First-principles data

TeAsBr [No. 156] | r2SCAN+D4 | directionally averaged hole effective mass (harmonic mean) 0.680 m0
Ca4As2HI [R-3m] | r²SCAN | lowest ω<sub>opt</sub>(Γ) (< 0 if imaginary) 51.57 cm⁻¹ | average high-frequency dielectric constant 5.994 | direction-averaged n(0) 2.448 | birefringence (n<sub>e</sub> − n<sub>o</sub>) -0.050
Na<sub>3</sub>Ag<sub>2</sub>F<sub>4</sub>Br [No. 8] | HSE06 | formation energy from the elements -1.9 eV atom⁻¹
TaNbCo<sub>6</sub>Al<sub>4</sub> [No. 139], biaxially strained by -2.25% in the (001) plane, cell otherwise fixed | r²SCAN | mean NN distance 2.440 Å | min. Ta–1NN distance 2.642 Å | longest Ta–neighbour distance in the first coordination sphere 2.721 Å
cubic double perovskite Sr<sub>2</sub>MnTeO<sub>6</sub> | HSE06 (remark: not the ground state) | computed band gap 2.2 eV
Sc<sub>3</sub>Pd<sub>2</sub>Au [No. 123] | r2SCAN+rVV10 | density of electronic states g(E) within roughly 0.2 eV on either side of the Fermi level 0.634 states/eV per atom
CaYPt4In2 [P-6m2] | HSE12s | density of electronic states g(E) within roughly 0.2 eV on either side of the Fermi level 0.460 states/eV per atom
Cs<sub>2</sub>KCuF<sub>6</sub> double perovskite | HSEsol | net magnetic moment μ 0.2 μ_B/atom
Ca<sub>3</sub>GeO [No. 74] | CAM-B3LYP | atomic volume 21 Å³ per atom [experimental value: Ca3GeO (Pm-3m): volume 21.14 Å³/atom (diffraction)]
CdHgZn2S4 [R3m] | MACE-MPA-0 (machine-learned potential) | atomic volume 23 Å³ per atom
Ru<sub>2</sub>CuAl [No. 123] | r²SCAN | theoretical density 9.416 g cm⁻³ | mean NN distance 2.559 Å | unit-cell edge length a 4.157 Å | lattice parameter c 2.986 Å | average nearest-neighbor distance at the 12-coordinate Ru site 2.686 Å
SnZnS<sub>2</sub> [No. 160] | LDA | atomic volume 23 Å³ per atom
Ca<sub>2</sub>MnO<sub>3</sub> [No. 71] | PET-OMat-S (machine-learned potential) | atomic volume 13 Å³ per atom
monoclinic InGaAl₂N₄ [C2/m, No. 12] | GW (G0W0@HSE06) | computed smallest direct gap 3.751 eV
BaPd<sub>3</sub>Au<sub>2</sub> [No. 191] | PBEsol | atomic volume 20 Å³ per atom
Cs<sub>4</sub>Sr<sub>4</sub>AsPBi<sub>2</sub> [No. 107] | PBEsol | directionally averaged hole effective mass (harmonic mean) 0.769 m0 | polycrystalline shear modulus in the Voigt-Reuss-Hill approximation 7.76 GPa | E<sub>VRH</sub> 20.13 GPa | ω<sub>max</sub>(Γ) of the simulation cell 186.0 cm⁻¹ | energy relative to the composition-weighted average of Cs<sub>2</sub>Sr<sub>2</sub>AsBi and Cs<sub>2</sub>Sr<sub>2</sub>PBi in their P4mm forms -0.155 meV/atom | Poisson's ratio (Hill) 0.297
Ba<sub>4</sub>Cl<sub>3</sub>FAt<sub>4</sub> [No. 121] | HSE06+D3 | atomic volume 35 Å³ per atom
CsAgCdO<sub>2</sub> [No. 12], lattice fixed to that of CsNaCdO<sub>2</sub> | HSE06 | computed smallest direct gap 1.374 eV
Cu<sub>2</sub>HgPbS<sub>2</sub>Se<sub>2</sub> [No. 42] | r²SCAN | atomic volume 24 Å³ per atom
BaAgSeF [No. 129] | SG4 | formation energy from the elements -2.0 eV atom⁻¹
TiNiCuAl [No. 216], biaxial ε<sub>∥</sub> = +1%, (001) plane | EAM (force field) | lowest ω<sub>opt</sub>(Γ) (< 0 if imaginary) 161.1 cm⁻¹
AlSnTe<sub>3</sub> [No. 162] | r2SCAN+rVV10 | unit-cell edge length a 7.135 Å | lattice parameter c 7.319 Å | theoretical density 5.440 g cm⁻³ | mean NN distance 2.773 Å | min. Te–1NN distance 2.762 Å | longest Te–neighbour distance in the first coordination sphere 2.847 Å
MgIn<sub>2</sub>SnAs<sub>4</sub> [No. 121] | LDA | bulk modulus B 56 GPa
ScCuZnAl [F-43m] | HSE06 | computed band gap 0.0 eV
Pt<sub>2</sub>Pb<sub>3</sub>Se<sub>2</sub>Te<sub>3</sub> [No. 160] | PBEsol (remark: without LO-TO splitting) | highest phonon wavenumber at q = 0 (without LO–TO splitting) 151 cm⁻¹
TlInRuH<sub>6</sub> [No. 149] | LDA | atomic volume 12 Å³ per atom
BaCa3Al8 [P3m1] | r²SCAN | ρ(300 K) 29 micro-ohm cm
hexagonal tantalum diboride, -2% [11-20] uniaxial strain | PET-MAD-S 1.6 (machine-learned potential) | lowest ω<sub>opt</sub>(Γ) (< 0 if imaginary) 409.2 cm⁻¹
Ti2ZnN [R-3m] | vdW-DF-C09 | atomic volume 13 Å³ per atom
monoclinic Ag₂ZnGeS₄ [Pc] | PET-OMAD-S+D3(BJ) (machine-learned potential) | polycrystalline shear modulus in the Voigt-Reuss-Hill approximation 17.58 GPa | E<sub>VRH</sub> 48.85 GPa | Poisson's ratio (Hill) 0.389 | aggregate compressional wave velocity V<sub>P</sub> 4.425 km s⁻¹ | transverse elastic wave velocity in the polycrystal 1.885 km s⁻¹ | Debye temperature from elastic constants 232.9 K
Al<sub>3</sub>BPAsSb<sub>2</sub> [No. 38] | r2SCAN-L | formation energy from the elements -0.1 eV atom⁻¹
Cs2SiClBr5 [I4mm] | LDA | formation energy from the elements -1.6 eV atom⁻¹